DFT results

In the lab, Pt (Fm-3m) shows a volume of 15.09 Å³/atom (diffraction). Within GGA-PBE, Pt (space group Fm-3m) is found to have a volume of 16 Å3/atom.
Within SevenNet-0 (machine-learned potential), FePtAuNi (space group Pmmm, #47) (remark: not the ground state) is found to have an enthalpy of formation of 0.0 eV atom⁻¹.
When GeO2 (rutile, P42/mnm) is measured, the band gap is 4.6 eV (single crystal, spectroscopic ellipsometry). cristobalite-type GeO2 (space group P41212, #92) was studied in GGA-PBEsol, where its calculated bandgap energy equals 3.2 eV.
Within GGA-PBE, Mg10TlGa (space group C2, #5) ((001) plane strained biaxially by -3%) is found to have a density of states N(E) averaged over approximately EF ± 0.4 eV of 0.391 states/eV per atom and a mean in-plane stress (negative in compression) of -1.580 GPa.